DFT (PBEsol) predicts that antifluorite K2Se (Fm-3m) (on the lattice of K2S) has a calculated Eg of 2.36 eV.

DFT (PBEsol) gives bcc Na (+6.75% shear strain between [110] and [001]) a calculated Eg of 0.00 eV. Experiment gives unstrained Na (bcc, Im-3m) a band gap of 0 eV (a metal, no gap).

SCAN predicts that AlPSe4 (I-4, no. 82) has a calculated Eg of 1.73 eV.

HSE06@PBE predicts that ordered NaBr0.5Cl0.5 (P4/mmm, no. 123) has a calculated Eg of 5.81 eV.

HSE06@PBE gives ordered In0.5Ga0.5N (P-4m2, no. 115) (+2% biaxial strain in the (110) plane, other dimensions held) a calculated Eg of 1.07 eV. As measured, In0.5Ga0.5N (alloy, wurtzite, P63mc) has a band gap of 1.75 eV (film, 295 K, optical absorption).

PBEsol0 gives rock-salt SrSe a calculated Eg of 4.03 eV. Measurements on it find a band gap of 3.81 eV (NaCl type, single crystal, 2 K, indirect, X conduction band to Gamma valence band).

HSE06@PBE gives MgZnO2 (P3m1) (+2% biaxial strain in the (0001) plane) a calculated Eg of 3.57 eV. Measurements on MgZnO2 (alloy, P63mc) find a band gap of 4.5 eV (film).

PBE0@PBE predicts that KI (Fm-3m, no. 225) has a calculated Eg of 5.71 eV. Measurements on it find an optical gap of 5.8 eV (lowest absorption peak).